First-principles data

| compound | space group | system | measured | method | remark | result |
|---|---|---|---|---|---|---|
| PtHg4 | Im-3m | substitutional Ni impurity at the Pt site, 1 in 5 | - | r²SCAN | - | density of states within about 0.4 eV of the Fermi level 0.196 states/eV per atom |
| MoSi3C4 | P3m1 | - | - | PET-MAD-S 1.6 (machine-learned potential) | - | volume 10.9 Å³ per atom |
| Ir2RhCo9 | P-62m | - | - | r²SCAN | doubtful: it includes the strain energy of another functional's geometry | energy of mixing from IrCo3 and RhCo3 in the P-6m2 structure -4.780 meV/atom |
| HfGeO4 (hafnium germanate) | Ima2 | - | HfGeO4 (I41/a): volume = 10.34 Å³/atom (diffraction) | GGA-PBE | - | volume 27.1 Å³ per atom |
| B5N2P2As | Cm | neutral P-on-B antisite defect (site 3 of 5), 40-atom cell, from the pure elements | - | PBE+D3(BJ) | doubtful: it includes the strain energy of another functional's geometry | formation energy 1.65 eV |
| rutile germanium oxide | P4_2/mnm | (100) facet, 6.7 Å film | - | WC | - | electron affinity 6.34 eV |
| Al3V3C4O4 | Pm | - | - | GGA-PBE | - | lattice constant a 7.555 Å; lattice constant b 3.262 Å; lattice constant c 7.828 Å |
| AuCuSn2 | P-3m1 | (11-20) facet, 4.2 Å film | - | PET-OMAD-S (machine-learned potential) | - | surface energy 0.81 J/m² |
| Cd2SeTe | P3m1 | neutral Te vacancy, 36-atom cell, from the pure elements | - | r²SCAN | doubtful: it includes the strain energy of another functional's geometry | formation energy 2.73 eV |
| Al2O3 (aluminium oxide) | - | (100)-cut slab, about 12 Å thick, with Sc for the outermost Al | - | GGA-PBEsol | - | theoretical band gap 4.50 eV |
| Sn3Ge2SiN8 | Pm | substitutional C impurity at the N site (site 8 of 8), 6.25% C | - | HSE06@PBE | - | theoretical gap between filled and empty levels 1.568 eV; net spin moment of the cell 1 μB; largest spin moment on one atom 0.224 μB |
| Zr2CN | P4/nmm | - | - | GGA-PBEsol | - | lattice constant a 3.260 Å; lattice constant c 9.252 Å |
| zinc blende cadmium selenide | F-43m | - | CdSe (P63mc): volume = 28.05 Å³/atom (diffraction) | bond-order (force field) | - | volume 27.6 Å³ per atom |
| rock salt magnesium sulphide | Fm-3m | - | - | HSE06@PBE | - | theoretical widest gap near the Fermi level 3.886 eV; theoretical gap between filled and empty levels 3.886 eV |
| CsFe2As2 | I4/mmm | (101) facet, 7.2 Å film | CsFe2As2 (122-type iron arsenide, I4/mmm): work function = 1.3 eV ((001) face, photoemission spectroscopy) | r²SCAN | - | work function 3.41 eV |
| Al2GaAs3 | I-4m2 | (100) facet, 8.0 Å film | - | GGA-PBEsol | - | electron affinity 4.25 eV |
| ScAl2N3 | Immm | neutral Sc-on-Al antisite defect, 30-atom cell, from the pure elements | - | GGA-PBEsol | - | formation energy -1.13 eV |
| Nb2V2CN3 | Cm | (010) facet, 4.6 Å film | - | revPBE | doubtful: it includes the strain energy of another functional's geometry | surface energy 2.36 J/m² |
| MoP2 (molybdenum diphosphide) | Cmc2_1 | (010) facet, 16.7 Å film | - | GGA-PBE | - | work function 4.92 eV |
| C2GeSi5 | Cm | - | - | DFT-LDA | - | density of states within about 0.2 eV of the Fermi level 0.252 states/eV per atom |
| GaBi (gallium bismuthide) | - | (110)-cut slab, about 13 Å thick | - | SCAN | - | work function 4.28 eV |
| ScAlN2 | P4/mmm | (110) facet, 8.6 Å film | - | SCAN | - | theoretical smallest direct gap 1.807 eV |
| RhIr3O8 | Cmmm | substitutional Bi impurity at the Ir site (site 2 of 2), 1 in 6 | - | PET-MAD-S 1.6 (machine-learned potential) | - | substitution energy 0.68 eV |
| NbSi3C4 | P3m1 | - | - | LAK | - | density of states within about 0.4 eV of the Fermi level 0.230 states/eV per atom |